Simulation summary

G0W0@r²SCAN predicts that Ag3ScCl6 (R-3) (atoms: as cut) has a computed G₀W₀ quasiparticle band gap of 5.00 eV.
G0W0@r²SCAN predicts that orthorhombic CdInPS (No. 31) has a computed G₀W₀ quasiparticle band gap of 1.64 eV.
G0W0@r²SCAN predicts that hardystonite (Ca₂ZnSi₂O₇) has a computed G₀W₀ quasiparticle band gap of 7.25 eV.
G0W0@r²SCAN gives Sn6SiO8 (F-43m) a computed G₀W₀ quasiparticle band gap of 2.72 eV.
G0W0@r²SCAN predicts that cubic Pb₆SiO₈ (No. 216) has a computed G₀W₀ quasiparticle band gap of 3.61 eV.
G0W0@r²SCAN gives tetragonal Be₂SnSiP₄ (No. 82) a computed G₀W₀ quasiparticle band gap of 1.87 eV.
G0W0@r²SCAN gives rhombohedral KDyTe₂ (No. 166) (remark: 4f levels left out) a computed G₀W₀ quasiparticle band gap of 2.71 eV.
G0W0@r²SCAN gives Ba3Si2As4 (C2/c) a computed G₀W₀ quasiparticle band gap of 1.58 eV.
G0W0@r²SCAN predicts that thortveitite-type Ca₂As₂O₇ has a computed G₀W₀ quasiparticle band gap of 6.98 eV.
G0W0@r²SCAN gives tetragonal Pb₂BrClF₂ (No. 99) a computed G₀W₀ quasiparticle band gap of 4.90 eV.
G0W0@r²SCAN gives rhombohedral MgC₂S₂O₆F₆ (No. 148) a computed G₀W₀ quasiparticle band gap of 11.28 eV.
G0W0@r²SCAN gives beta-Ga₂O₃ a computed G₀W₀ quasiparticle band gap of 4.93 eV. When it is measured, the band gap is 4.8 eV (β, 298 K).
G0W0@r²SCAN predicts that monoclinic LaVO₄ (No. 14) has a computed G₀W₀ quasiparticle band gap of 5.71 eV. As measured, LaVO4 (P21/c) has a band gap of 3.5 eV (monoclinic monazite, powder).
G0W0@r²SCAN gives MgGa2SiN4 (I-42m) a computed G₀W₀ quasiparticle band gap of 4.66 eV.
G0W0@r²SCAN predicts that ZnGa2SiAs4 (I-42m) has a computed G₀W₀ quasiparticle band gap of 1.88 eV.
G0W0@r²SCAN gives orthorhombic BaZn₂Si₂O₇ (No. 63) a computed G₀W₀ quasiparticle band gap of 6.44 eV.